Compound  Space group  System  Functional  Remark  Result  experiment
Zn₂₄S₂₃ (zinc sulfide)  Pm, #6  -  DFT-LDA  -  formation energy -0.79 eV atom⁻¹  -
Ba₂₃Sr₆ZnO₃₀ (barium strontium zinc oxide)  P1, #1  -  PBE0  -  calculated bandgap energy 4.36 eV  -
FeGa  Pnma  (100) surface  r2SCAN meta-GGA  -  adsorption energy E_ads of F at the r2SCAN level -1.01 eV  -
CoN (cobalt nitride)  P4₂/mmc, #131  -  r2SCAN meta-GGA  -  maximum local magnetic moment 1.57 μB; magnetization 1.20 T; magnitude of the spin polarisation P at the Fermi energy 84 %; FM stabilisation energy against the most favourable competing order 5 meV per magnetic atom  -
Mn₃Co₁₂Ir₁₇B (manganese cobalt iridium boride)  P3m1, #156  (0001) slab, slab: large  learned potential, on a structure that it relaxed and DFT didn't  -  ML-potential ΔE_ads(H₂O) on the ML-relaxed, not DFT-relaxed, structure -0.61 eV; ML-potential ΔE_ads(NH₃) on the ML-relaxed, not DFT-relaxed, structure -1.08 eV; MLIP adsorption energy difference (H₂O minus NH₃) on an MLIP-relaxed structure without DFT relaxation 0.47 eV  -
CsEuF₄ (cesium europium fluoride)  Pnma, #62  -  r2SCAN meta-GGA  with most of the surface rearranged  Wulff-shape surface energy Σγ_hkl A_hkl/ΣA_hkl 0.37 J/m2; percentage area of the main crystallographic form in the equilibrium habit 33 %; flatness of the minimum-surface-energy crystal shape 1.03; elongation of the Wulff shape 1.02; particle sphericity from the Wulff construction 0.93; formation energy E_f of 5 nm NPs -3.594 eV atom⁻¹  -
MnFe₄Sb₁₂ (manganese iron antimonide)  Im3̄, #204  -  r2SCAN meta-GGA  the magnetic order is undecided  maximum local magnetic moment 4.75 μB; magnetization 0.27 T; magnitude of the spin polarisation P at the Fermi energy 79 %; FM stabilisation energy against the most favourable competing order 1 meV per magnetic atom  -
AuI (gold iodide)  P3₂21, #154  -  HSE06+D3  -  average volume per atom 30.9 Å³/atom  AuI (P42/ncm): volume 32.48 Å³/atom (diffraction)
V₃PdZn₄Mg₂₄O₃₂  I4/mmm, #139  -  r²SCAN+U  the magnetic order is undecided  maximum local magnetic moment 2.23 μB; magnetization 0.06 T; magnitude of the spin polarisation P at the Fermi energy 89 %; FM stabilisation energy against the most favourable competing order -25 meV per magnetic atom  -
K4CaSi2S6  C2  -  r2SCAN meta-GGA  -  hole self-trapping energy 0.53 eV; hole polaron level above the VBM 1.31 eV  -
PdBi  Cmc21  -  r2SCAN meta-GGA  -  formation energy -0.26 eV atom⁻¹  -
Fe₃Cd₂B (iron cadmium boride)  P4₁32, #213  elements: metals  r2SCAN meta-GGA  -  minimum site-exchange energy of two unlike atoms 0.01 eV  -
KCdAs  Pnma  -  r²SCAN+rVV10  -  average volume per atom 25.3 Å³/atom  -
Co₁₈Fe₆K₃GeP₁₄  Cmm2, #35  -  r2SCAN meta-GGA  -  formation energy -0.39 eV atom⁻¹  -
NbGe₂ (niobium germanide)  Pnma, #62  -  r2SCAN meta-GGA  -  formation energy -0.26 eV atom⁻¹  NbGe2 (hexagonal, P6222): formation enthalpy -0.301 eV/atom (298 K, derived from disproportionation temperature and thermodynamic data)
Mg₆GeO₈  Cmmm, #65  -  HSE06 hybrid DFT  -  total magnetic moment per atom 0.00 μ_B/atom  -